When monoclinic GeSiN2O (space group P2_1) is calculated with MACE-MPA-0 (machine-learned potential), the cell volume per atom is 13.2 Å^3/atom.
When monoclinic In2Ga3AlAs6 (space group Cm) is calculated with optB88-vdW, the cell volume per atom is 25.9 Å^3/atom.
We ran PET-MAD-S 1.6 (machine-learned potential) on SiO2 (space group Cc) and found that its cell volume per atom is 15.0 Å^3/atom. Experiment gives SiO2 (Cc) a volume of 14.74 Å³/atom (diffraction).
We ran DFT (PBEsol) on monoclinic In2Al2Se3S3 (space group C2) and found that its cell volume per atom is 21.1 Å^3/atom.
When HfZrTi2O8 (space group Pm) is calculated with DFT (PBE), the cell volume per atom is 11.8 Å^3/atom.
When orthorhombic InGaAlSb3 (space group Imm2) is calculated with MACE-MPA-0 (machine-learned potential), the cell volume per atom is 31.8 Å^3/atom.
We ran DFT (PBEsol) on orthorhombic In3PSb2 (space group Imm2) and found that its cell volume per atom is 31.0 Å^3/atom.
We ran DFT (r2SCAN) on tetragonal aluminium tantalate (space group I4_1md) and found that its cell volume per atom is 10.3 Å^3/atom. As measured, AlTaO4 (C2/m) has a volume of 11.73 Å³/atom (diffraction).
We ran MACE-MPA-0 (machine-learned potential) on tetragonal RhPt (space group P4/mmm) and found that its cell volume per atom is 14.9 Å^3/atom.
We ran SevenNet-l3i5+D3(BJ) (machine-learned potential) on cubic KNaSe (space group F-43m) and found that its cell volume per atom is 31.3 Å^3/atom. In experiments on KNaSe (Pnma), the volume is 28.00 Å³/atom (diffraction).
We ran SevenNet-0 (machine-learned potential) on orthorhombic nickel germanide and found that its cell volume per atom is 13.6 Å^3/atom. Measurements on NiGe (Pnma) find a volume of 13.40 Å³/atom (diffraction).
When rhombohedral SrCdF4 (space group R-3m) is calculated with PET-MAD-S 1.6 (machine-learned potential), the cell volume per atom is 14.5 Å^3/atom.
We ran DFT (PBEsol) on orthorhombic lead metastannate (space group Cmcm) and found that its cell volume per atom is 14.0 Å^3/atom. In experiments on PbSnO3 (Fd-3m), the volume is 15.39 Å³/atom (diffraction).
We ran MACE-MPA-0 (machine-learned potential) on monoclinic Mg2Zn (space group C2/m) and found that its cell volume per atom is 19.8 Å^3/atom.
When triclinic Li2Sb2SeS3 (space group P1) is calculated with DFT (PBEsol), the cell volume per atom is 20.6 Å^3/atom.
We ran DFT (PBE) on trigonal TiCuAl (space group P3m1) and found that its cell volume per atom is 15.0 Å^3/atom.